| compound | symmetry | case | functional | remark | result | lab value |
|---|---|---|---|---|---|---|
| LiCu<sub>3</sub>O<sub>8</sub> | Amm2 | - | MACE-MPA-0 (machine-learned potential) | - | average volume per atom 11.4 Å3/atom | - |
| CoAgAl<sub>2</sub> | P4/mmm | +2% uniaxial strain along [001], other dimensions held | r2SCAN | without LO-TO splitting | top zone-centre optical mode 350 cm-1 | - |
| GeSi<sub>3</sub>O<sub>8</sub> | P312 | - | HSE06@PBE | - | calculated band gap 6.43 eV | - |
| InAlSe<sub>3</sub> | C2/m | +1.5% uniaxial strain along [100] | SevenNet-0 (machine-learned potential) | - | E<sub>strain</sub> 0.432 meV atom⁻¹; uniaxial stress (+ tensile, − compressive) 0.356 GPa | - |
| In2GaBAs4 | I-4 | - | PET-OMAD-S (machine-learned potential) | - | shear modulus (VRH average) 36.59 GPa; E<sub>VRH</sub> 93.29 GPa; C<sub>11</sub> 105.1 GPa; C<sub>12</sub> 52.32 GPa; C<sub>13</sub> 52.60 GPa; C<sub>33</sub> 96.86 GPa | - |
| CoPd | C2/m | +1% biaxial strain in the (100) plane | vdW-DF-cx | - | D(E) averaged from about 0.2 eV below to about 0.2 eV above E<sub>F</sub> 1.258 states/eV per atom; ⟨v<sub>F</sub>⟩ 2.541 10⁵ m/s; spin polarization around the Fermi energy -79.37 %; largest atomic spin magnetic moment 1.889 Bohr magnetons | unstrained CoPd (alloy, Fm-3m): ordered moment 2 μB (for Co, neutron diffuse scattering) |
| Sn2GeC | P3m1 | - | WC | - | D(E) averaged from about 0.2 eV below to about 0.2 eV above E<sub>F</sub> 0.268 states/eV per atom; ⟨v<sub>F</sub>⟩ 4.471 10⁵ m/s | - |
| LiZr<sub>2</sub>NiIn | Cmmm | +1% biaxial strain in the (001) plane, other dimensions held | LDA | - | D(E) averaged from about 0.2 eV below to about 0.2 eV above E<sub>F</sub> 0.829 states/eV per atom; E<sub>strain</sub> 1.783 meV atom⁻¹; mean in-plane stress (negative in compression) 1.661 GPa | - |
| Y3Sc2AlN6 | P3m1 | -1.2% uniaxial strain along [11-20] | PET-OMat-S (machine-learned potential) | - | average volume per atom 12.5 Å3/atom | - |
| TaVN<sub>2</sub> | P3m1 | -1% biaxial strain in the (0001) plane | LDA | - | D(E) averaged from about 0.2 eV below to about 0.2 eV above E<sub>F</sub> 0.416 states/eV per atom; ⟨v<sub>F</sub>⟩ 2.479 10⁵ m/s | - |
| In<sub>2</sub>GaP<sub>3</sub> | I-4m2 | -2% biaxial strain in the (001) plane | r2SCAN | without LO-TO splitting | top zone-centre optical mode 361 cm-1 | - |
| iron mononitride | Fm-3m | - | MACE-MPA-0 (machine-learned potential) | not the ground state | average volume per atom 8.5 Å3/atom | FeN (F-43m): volume 9.99 Å³/atom (diffraction) |
| wurtzite ZnO | P63mc | - | HSE06@PBE | - | calculated band gap 2.57 eV | band gap 3.37 eV (powder, 10 K, photoluminescence) |
| MoCo9 | P-6m2 | -0.8% biaxial strain in the (0001) plane | EAM (force field) | - | E<sub>strain</sub> 1.497 meV atom⁻¹; mean in-plane stress (negative in compression) -2.608 GPa | - |
| lutetium niobate | P-4m2 | - | r2SCAN | doubtful | average electron effective mass 0.67 m_e | - |
| Sr<sub>2</sub>HfTiO<sub>6</sub> | Amm2 | +1.2% shear strain between [001] and [100] | PET-MAD-S 1.6 (machine-learned potential) | - | E<sub>strain</sub> 0.489 meV atom⁻¹; shearing stress (τ) 0.985 GPa | - |